Computed values

At the DFT (r2SCAN) level, wurtzite GeSi [P6$_{3}$mc] (-2.4% biaxial strain in the (0001) plane) shows a harmonic mean of the directional hole effective masses of 0.199 mₑ, an elastic strain energy of 17.87 meV atom⁻¹ and an average in-plane normal stress (+ tensile, − compressive) of -5.726 GPa.
At the LAK level, ScAlN2 [R3m] (remark: doubtful) shows a harmonic mean of the directional hole effective masses of 4.246 mₑ.
According to DFT (LDA), α-lithia (+2% biaxial strain in the (001) plane) has a harmonic mean of the directional hole effective masses of 1.300 mₑ, an elastic strain energy of 4.020 meV atom⁻¹ and an average in-plane normal stress (+ tensile, − compressive) of 4.654 GPa.
According to DFT-PBEsol, MgSe2 [Pa-3] (on the lattice of MgTe2) (remark: doubtful) has a harmonic mean of the directional hole effective masses of 0.891 mₑ.
At the DFT (LDA) level, zinc silicon nitride (ZnSiN$_{2}$) [R$\bar{3}$m] shows a harmonic mean of the directional hole effective masses of 0.663 mₑ.
According to DFT (r2SCAN), zinc-blende ZnS [F-43m] (-1.5% biaxial strain in the (001) plane) has a harmonic mean of the directional hole effective masses of 0.400 mₑ, an elastic strain energy of 2.569 meV atom⁻¹ and an average in-plane normal stress (+ tensile, − compressive) of -1.462 GPa. In the lab, unstrained ZnS (zincblende, F-43m) shows a hole mass of 0.59 m_e (300 K).
At the mBJ level, B3 beryllium telluride (+2% uniaxial strain along [111], other dimensions held) shows a harmonic mean of the directional hole effective masses of 0.331 mₑ.
According to DFT-PBEsol, rock-salt barium sulphide (+1% biaxial strain in the (001) plane) has a harmonic mean of the directional hole effective masses of 0.554 mₑ, a VRH shear modulus G of 25.34 GPa, a Hill-averaged Young's modulus of 63.58 GPa, an elastic strain energy of 2.056 meV atom⁻¹ and an average in-plane normal stress (+ tensile, − compressive) of 1.083 GPa.
According to WC, BeCd$_{2}$SeTe$_{2}$ [I$\bar{4}$m2] has a harmonic mean of the directional hole effective masses of 0.205 mₑ.
At the TPSS level, calcium cyanamide (CaCN$_{2}$) [R$\bar{3}$m] shows a harmonic mean of the directional hole effective masses of 0.875 mₑ.
At the DFT (r2SCAN) level, zinc-blende BP [F-43m] (+0.8% uniaxial strain along [001]) shows a harmonic mean of the directional hole effective masses of 0.267 mₑ, an elastic strain energy of 0.758 meV atom⁻¹ and a uniaxial stress (tension positive) of 2.709 GPa.
At the DFT-PBE level, B$_{2}$NP [P3m1] (+1.5% biaxial strain in the (0001) plane, other dimensions held) shows a harmonic mean of the directional hole effective masses of 0.336 mₑ, an elastic strain energy of 5.891 meV atom⁻¹ and an average in-plane normal stress (+ tensile, − compressive) of 7.554 GPa.
At the DFT-PBEsol level, aluminum nitride (AlN) (+1% biaxial strain in the (0001) plane) shows a harmonic mean of the directional hole effective masses of 0.641 mₑ, a VRH shear modulus G of 117.8 GPa, a Hill-averaged Young's modulus of 292.9 GPa, a c$_{11}$ of 362.5 GPa and a c$_{12}$ of 123.2 GPa. Measurements on unstrained AlN (P63mc) find a shear modulus of 130 GPa (polycrystal, ultrasonic), a C11 of 410 GPa and a C12 of 148.5 GPa (single crystal, 300 K). Measurements on unstrained AlN (hexagonal, P63mc) find a Young's modulus of 350 GPa (ceramic).
At the DFT-PBEsol level, MgZnSSe [Pmm2] (+2.4% biaxial strain in the (010) plane, other dimensions held) shows a harmonic mean of the directional hole effective masses of 0.400 mₑ, an elastic strain energy of 9.247 meV atom⁻¹ and an average in-plane normal stress (+ tensile, − compressive) of 3.026 GPa.
According to DFT (LDA), NaCl-type calcium telluride has a harmonic mean of the directional hole effective masses of 0.289 mₑ.
According to DFT-PBEsol, B$_{2}$PSb [P$\bar{4}$m2] has a harmonic mean of the directional hole effective masses of 0.238 mₑ, a frequency of the highest optical mode at Γ in the computed cell of 723.4 1/cm and an alloy formation enthalpy from the F$\bar{4}$3m parent compounds BP and BSb of 134.4 meV atom⁻¹.